Computed values

K2MnCr2S6 (Cm), temperature: 300
functional: Boltzmann equation in r²SCAN
remark: without scattering by spins
κl,avg at T = 300 K (r²SCAN): 4.55 W/m·K
smallest eigenvalue of the κL tensor at 300 K (r2SCAN-BTE): 1.82 W/m·K
ratio of maximum to minimum directional lattice thermal conductivity at 300 K from the Boltzmann transport equation with the r2SCAN functional: 3.30

NaMn2(PO4)(P2O7) (C2/c), temperature: 300
functional: Boltzmann equation in r²SCAN
remark: without scattering by spins
κl,avg at T = 300 K (r²SCAN): 1.56 W/m·K
smallest eigenvalue of the κL tensor at 300 K (r2SCAN-BTE): 0.81 W/m·K
ratio of maximum to minimum directional lattice thermal conductivity at 300 K from the Boltzmann transport equation with the r2SCAN functional: 2.52

BeTe (F-43m), temperature: 300
functional: Boltzmann equation in r²SCAN
κl,avg at T = 300 K (r²SCAN): 77.8 W/m·K
smallest eigenvalue of the κL tensor at 300 K (r2SCAN-BTE): 77.82 W/m·K
ratio of maximum to minimum directional lattice thermal conductivity at 300 K from the Boltzmann transport equation with the r2SCAN functional: 1.00
r2SCAN BTE mode-averaged phonon linewidth normalized by frequency at 300 K: 0.23 %
r2SCAN BTE coherent share of κ_lat at 300 K: 0.23 %

AgZn2AlS4 (I-4), temperature: 300
functional: Boltzmann equation in r²SCAN
κl,avg at T = 300 K (r²SCAN): 3.8 W/m·K
smallest eigenvalue of the κL tensor at 300 K (r2SCAN-BTE): 3.30 W/m·K
ratio of maximum to minimum directional lattice thermal conductivity at 300 K from the Boltzmann transport equation with the r2SCAN functional: 1.24
r2SCAN BTE mode-averaged phonon linewidth normalized by frequency at 300 K: 2.22 %
r2SCAN BTE coherent share of κ_lat at 300 K: 2.65 %

Y2HgO4 (P-3m1), temperature: 300
functional: Boltzmann equation in r²SCAN
κl,avg at T = 300 K (r²SCAN): 6.64 W/m·K
smallest eigenvalue of the κL tensor at 300 K (r2SCAN-BTE): 5.87 W/m·K
ratio of maximum to minimum directional lattice thermal conductivity at 300 K from the Boltzmann transport equation with the r2SCAN functional: 1.20
r2SCAN BTE mode-averaged phonon linewidth normalized by frequency at 300 K: 2.13 %
r2SCAN BTE coherent share of κ_lat at 300 K: 2.40 %

BeAl2SiN4 (Pc), temperature: 300
functional: Boltzmann equation in r²SCAN
κl,avg at T = 300 K (r²SCAN): 116.5 W/m·K
smallest eigenvalue of the κL tensor at 300 K (r2SCAN-BTE): 102.35 W/m·K
ratio of maximum to minimum directional lattice thermal conductivity at 300 K from the Boltzmann transport equation with the r2SCAN functional: 1.24
r2SCAN BTE mode-averaged phonon linewidth normalized by frequency at 300 K: 0.22 %
r2SCAN BTE coherent share of κ_lat at 300 K: 0.17 %

Li2GeO3 (C2/c), temperature: 300
functional: Boltzmann equation in r²SCAN
κl,avg at T = 300 K (r²SCAN): 6.41 W/m·K
smallest eigenvalue of the κL tensor at 300 K (r2SCAN-BTE): 4.53 W/m·K
ratio of maximum to minimum directional lattice thermal conductivity at 300 K from the Boltzmann transport equation with the r2SCAN functional: 1.70
r2SCAN BTE mode-averaged phonon linewidth normalized by frequency at 300 K: 3.19 %
r2SCAN BTE coherent share of κ_lat at 300 K: 11.90 %

Ba2Sc2O5 (Ima2), temperature: 300
functional: Boltzmann equation in r²SCAN
κl,avg at T = 300 K (r²SCAN): 3.18 W/m·K
smallest eigenvalue of the κL tensor at 300 K (r2SCAN-BTE): 2.60 W/m·K
ratio of maximum to minimum directional lattice thermal conductivity at 300 K from the Boltzmann transport equation with the r2SCAN functional: 1.47
r2SCAN BTE mode-averaged phonon linewidth normalized by frequency at 300 K: 3.43 %
r2SCAN BTE coherent share of κ_lat at 300 K: 14.62 %

Rb2HfTe3O12 (R-3m), temperature: 300
functional: Boltzmann equation in r²SCAN
κl,avg at T = 300 K (r²SCAN): 2.38 W/m·K
smallest eigenvalue of the κL tensor at 300 K (r2SCAN-BTE): 1.86 W/m·K
ratio of maximum to minimum directional lattice thermal conductivity at 300 K from the Boltzmann transport equation with the r2SCAN functional: 1.42
r2SCAN BTE mode-averaged phonon linewidth normalized by frequency at 300 K: 3.51 %
r2SCAN BTE coherent share of κ_lat at 300 K: 16.10 %

AgGaTeSe (Cc), temperature: 300
functional: Boltzmann equation in r²SCAN
κl,avg at T = 300 K (r²SCAN): 1.09 W/m·K
smallest eigenvalue of the κL tensor at 300 K (r2SCAN-BTE): 1.03 W/m·K
ratio of maximum to minimum directional lattice thermal conductivity at 300 K from the Boltzmann transport equation with the r2SCAN functional: 1.10
r2SCAN BTE mode-averaged phonon linewidth normalized by frequency at 300 K: 4.12 %
r2SCAN BTE coherent share of κ_lat at 300 K: 8.72 %

Zn3In2Te6 (C2), temperature: 300
functional: Boltzmann equation in r²SCAN
κl,avg at T = 300 K (r²SCAN): 3.85 W/m·K
smallest eigenvalue of the κL tensor at 300 K (r2SCAN-BTE): 3.75 W/m·K
ratio of maximum to minimum directional lattice thermal conductivity at 300 K from the Boltzmann transport equation with the r2SCAN functional: 1.08
r2SCAN BTE mode-averaged phonon linewidth normalized by frequency at 300 K: 1.14 %
r2SCAN BTE coherent share of κ_lat at 300 K: 1.71 %

Cu2ZnGeSe4 (I-4), temperature: 300
functional: Boltzmann equation in r²SCAN
κl,avg at T = 300 K (r²SCAN): 6.39 W/m·K
smallest eigenvalue of the κL tensor at 300 K (r2SCAN-BTE): 6.36 W/m·K
ratio of maximum to minimum directional lattice thermal conductivity at 300 K from the Boltzmann transport equation with the r2SCAN functional: 1.01
r2SCAN BTE mode-averaged phonon linewidth normalized by frequency at 300 K: 2.22 %
r2SCAN BTE coherent share of κ_lat at 300 K: 2.00 %
measured: Cu2ZnGeSe4 (phase not stated): thermal conductivity = 3.21 W/(m K) (300 K)

Mg4ZnSe5 (Cmc21), temperature: 300
functional: Boltzmann equation in r²SCAN
κl,avg at T = 300 K (r²SCAN): 12.1 W/m·K
smallest eigenvalue of the κL tensor at 300 K (r2SCAN-BTE): 10.33 W/m·K
ratio of maximum to minimum directional lattice thermal conductivity at 300 K from the Boltzmann transport equation with the r2SCAN functional: 1.36
r2SCAN BTE mode-averaged phonon linewidth normalized by frequency at 300 K: 0.82 %
r2SCAN BTE coherent share of κ_lat at 300 K: 1.83 %

CrGeO4 (Cmmm), temperature: 300
functional: Boltzmann equation in r²SCAN
remark: without scattering by electrons or spins; metallic, and in good metals electrons carry most of the heat; the lattice part leaves out scattering by electrons, so may be too high
κl,avg at T = 300 K (r²SCAN): 28.3 W/m·K
smallest eigenvalue of the κL tensor at 300 K (r2SCAN-BTE): 18.44 W/m·K
ratio of maximum to minimum directional lattice thermal conductivity at 300 K from the Boltzmann transport equation with the r2SCAN functional: 2.23

Cd3BeTe4 (I-42m), temperature: 300
functional: Boltzmann equation in r²SCAN
κl,avg at T = 300 K (r²SCAN): 4.4 W/m·K
smallest eigenvalue of the κL tensor at 300 K (r2SCAN-BTE): 3.88 W/m·K
ratio of maximum to minimum directional lattice thermal conductivity at 300 K from the Boltzmann transport equation with the r2SCAN functional: 1.19
r2SCAN BTE mode-averaged phonon linewidth normalized by frequency at 300 K: 1.10 %
r2SCAN BTE coherent share of κ_lat at 300 K: 1.89 %

AuInSe2 (R-3m), temperature: 300
functional: Boltzmann equation in r²SCAN
κl,avg at T = 300 K (r²SCAN): 3.98 W/m·K
smallest eigenvalue of the κL tensor at 300 K (r2SCAN-BTE): 2.92 W/m·K
ratio of maximum to minimum directional lattice thermal conductivity at 300 K from the Boltzmann transport equation with the r2SCAN functional: 2.09
r2SCAN BTE mode-averaged phonon linewidth normalized by frequency at 300 K: 3.08 %
r2SCAN BTE coherent share of κ_lat at 300 K: 2.82 %

RaMn2P2 (I4/mmm)
functional: Boltzmann equation in r²SCAN
remark: without scattering by spins
κl,avg at T = 300 K (r²SCAN): 5.35 W/m·K

ZnSnSb2 (I-42d), temperature: 300
functional: Boltzmann equation in r²SCAN
κl,avg at T = 300 K (r²SCAN): 12.42 W/m·K
smallest eigenvalue of the κL tensor at 300 K (r2SCAN-BTE): 12.19 W/m·K
ratio of maximum to minimum directional lattice thermal conductivity at 300 K from the Boltzmann transport equation with the r2SCAN functional: 1.03
r2SCAN BTE mode-averaged phonon linewidth normalized by frequency at 300 K: 0.80 %
r2SCAN BTE coherent share of κ_lat at 300 K: 1.26 %
measured: thermal conductivity = 4.1 W/(m K) (polycrystal, 85% dense, 295 K, less the electrons' part, laser flash)

Ca2ZrO4 (Pbca), temperature: 300
functional: Boltzmann equation in r²SCAN
κl,avg at T = 300 K (r²SCAN): 4.76 W/m·K
smallest eigenvalue of the κL tensor at 300 K (r2SCAN-BTE): 4.51 W/m·K
ratio of maximum to minimum directional lattice thermal conductivity at 300 K from the Boltzmann transport equation with the r2SCAN functional: 1.16
r2SCAN BTE mode-averaged phonon linewidth normalized by frequency at 300 K: 2.18 %
r2SCAN BTE coherent share of κ_lat at 300 K: 14.29 %

SnSiTe3 (P21/c), temperature: 300
functional: Boltzmann equation in r²SCAN+rVV10
κl,avg at T = 300 K (r²SCAN): 0.407 W/m·K
smallest eigenvalue of the κL tensor at 300 K (r2SCAN-BTE): 0.27 W/m·K
ratio of maximum to minimum directional lattice thermal conductivity at 300 K from the Boltzmann transport equation with the r2SCAN functional: 2.35
average frequency-normalised phonon broadening at 300 K at the r2SCAN level: 2.9 %
r2SCAN BTE coherent share of κ_lat at 300 K: 18.69 %

La2Sn2O7 (Fd-3m), temperature: 300
functional: Boltzmann equation in r²SCAN
κl,avg at T = 300 K (r²SCAN): 7.46 W/m·K
smallest eigenvalue of the κL tensor at 300 K (r2SCAN-BTE): 7.46 W/m·K
ratio of maximum to minimum directional lattice thermal conductivity at 300 K from the Boltzmann transport equation with the r2SCAN functional: 1.00
r2SCAN BTE mode-averaged phonon linewidth normalized by frequency at 300 K: 2.06 %
r2SCAN BTE coherent share of κ_lat at 300 K: 5.68 %

Al6C3N2 (R-3m), temperature: 300
functional: Boltzmann equation in r²SCAN
κl,avg at T = 300 K (r²SCAN): 24.3 W/m·K
smallest eigenvalue of the κL tensor at 300 K (r2SCAN-BTE): 22.20 W/m·K
ratio of maximum to minimum directional lattice thermal conductivity at 300 K from the Boltzmann transport equation with the r2SCAN functional: 1.15
r2SCAN BTE mode-averaged phonon linewidth normalized by frequency at 300 K: 1.26 %
r2SCAN BTE coherent share of κ_lat at 300 K: 2.39 %

NaBO2 (R-3c), temperature: 300
functional: Boltzmann equation in r²SCAN
κl,avg at T = 300 K (r²SCAN): 1.24 W/m·K
smallest eigenvalue of the κL tensor at 300 K (r2SCAN-BTE): 1.12 W/m·K
ratio of maximum to minimum directional lattice thermal conductivity at 300 K from the Boltzmann transport equation with the r2SCAN functional: 1.16
r2SCAN BTE mode-averaged phonon linewidth normalized by frequency at 300 K: 5.87 %
r2SCAN BTE coherent share of κ_lat at 300 K: 36.84 %

SrYScTe4 (Pnma), temperature: 300
functional: Boltzmann equation in r²SCAN
κl,avg at T = 300 K (r²SCAN): 1.33 W/m·K
smallest eigenvalue of the κL tensor at 300 K (r2SCAN-BTE): 0.85 W/m·K
ratio of maximum to minimum directional lattice thermal conductivity at 300 K from the Boltzmann transport equation with the r2SCAN functional: 2.49
r2SCAN BTE mode-averaged phonon linewidth normalized by frequency at 300 K: 1.95 %
r2SCAN BTE coherent share of κ_lat at 300 K: 14.36 %

Mg2Si2AsP3 (C2), temperature: 300
functional: Boltzmann equation in r²SCAN
κl,avg at T = 300 K (r²SCAN): 19.64 W/m·K
smallest eigenvalue of the κL tensor at 300 K (r2SCAN-BTE): 18.44 W/m·K
ratio of maximum to minimum directional lattice thermal conductivity at 300 K from the Boltzmann transport equation with the r2SCAN functional: 1.17
average frequency-normalised phonon broadening at 300 K at the r2SCAN level: 0.6 %
r2SCAN BTE coherent share of κ_lat at 300 K: 0.55 %

ZnBeO2 (Pna21), temperature: 300
functional: Boltzmann equation in r²SCAN
κl,avg at T = 300 K (r²SCAN): 22.9 W/m·K
smallest eigenvalue of the κL tensor at 300 K (r2SCAN-BTE): 20.78 W/m·K
ratio of maximum to minimum directional lattice thermal conductivity at 300 K from the Boltzmann transport equation with the r2SCAN functional: 1.15
r2SCAN BTE mode-averaged phonon linewidth normalized by frequency at 300 K: 0.91 %
r2SCAN BTE coherent share of κ_lat at 300 K: 1.60 %

CdBeSe2 (I-42d), temperature: 300
functional: Boltzmann equation in r²SCAN
κl,avg at T = 300 K (r²SCAN): 7.2 W/m·K
smallest eigenvalue of the κL tensor at 300 K (r2SCAN-BTE): 6.28 W/m·K
ratio of maximum to minimum directional lattice thermal conductivity at 300 K from the Boltzmann transport equation with the r2SCAN functional: 1.22
r2SCAN BTE mode-averaged phonon linewidth normalized by frequency at 300 K: 0.92 %
r2SCAN BTE coherent share of κ_lat at 300 K: 1.54 %

YWN2 (P-1), temperature: 300
functional: Boltzmann equation in r²SCAN
κl,avg at T = 300 K (r²SCAN): 13.68 W/m·K
smallest eigenvalue of the κL tensor at 300 K (r2SCAN-BTE): 11.61 W/m·K
ratio of maximum to minimum directional lattice thermal conductivity at 300 K from the Boltzmann transport equation with the r2SCAN functional: 1.40
r2SCAN BTE mode-averaged phonon linewidth normalized by frequency at 300 K: 0.67 %
r2SCAN BTE coherent share of κ_lat at 300 K: 1.22 %

MgCdSe2 (I-42d), temperature: 300
functional: Boltzmann equation in r²SCAN
κl,avg at T = 300 K (r²SCAN): 5.87 W/m·K
smallest eigenvalue of the κL tensor at 300 K (r2SCAN-BTE): 5.79 W/m·K
ratio of maximum to minimum directional lattice thermal conductivity at 300 K from the Boltzmann transport equation with the r2SCAN functional: 1.02
r2SCAN BTE mode-averaged phonon linewidth normalized by frequency at 300 K: 1.07 %
r2SCAN BTE coherent share of κ_lat at 300 K: 1.90 %

Gd3GaO6 (Cmc21), temperature: 300
functional: Boltzmann equation in r²SCAN
remark: without scattering by spins
κl,avg at T = 300 K (r²SCAN): 5.04 W/m·K
smallest eigenvalue of the κL tensor at 300 K (r2SCAN-BTE): 4.07 W/m·K
ratio of maximum to minimum directional lattice thermal conductivity at 300 K from the Boltzmann transport equation with the r2SCAN functional: 1.53
measured: thermal conductivity = 3.2 W/(m K) (polycrystal, 98% dense, 295 K, laser flash)

Li2Ga7 (R3m), temperature: 300
functional: Boltzmann equation in r²SCAN
κl,avg at T = 300 K (r²SCAN): 1.33 W/m·K
smallest eigenvalue of the κL tensor at 300 K (r2SCAN-BTE): 1.29 W/m·K
ratio of maximum to minimum directional lattice thermal conductivity at 300 K from the Boltzmann transport equation with the r2SCAN functional: 1.04
r2SCAN BTE mode-averaged phonon linewidth normalized by frequency at 300 K: 5.28 %
r2SCAN BTE coherent share of κ_lat at 300 K: 20.83 %

rock salt BaTe (Fm-3m), temperature: 300
functional: Boltzmann equation in r²SCAN
κl,avg at T = 300 K (r²SCAN): 8.32 W/m·K
smallest eigenvalue of the κL tensor at 300 K (r2SCAN-BTE): 8.32 W/m·K
ratio of maximum to minimum directional lattice thermal conductivity at 300 K from the Boltzmann transport equation with the r2SCAN functional: 1.00
r2SCAN BTE mode-averaged phonon linewidth normalized by frequency at 300 K: 1.00 %
r2SCAN BTE coherent share of κ_lat at 300 K: 1.00 %